Simulation summary

monoclinic ordered Zr$_{0.5}$Ti$_{0.5}$S$_3$ (Pm) | r2SCAN+rVV10 | bulk modulus: 43 GPa
rock-salt YTe (Fm-3m) | DFT (PBEsol) | bulk modulus: 69 GPa; vs expt.: bulk modulus = 67 GPa (powder, high-pressure energy-dispersive XRD)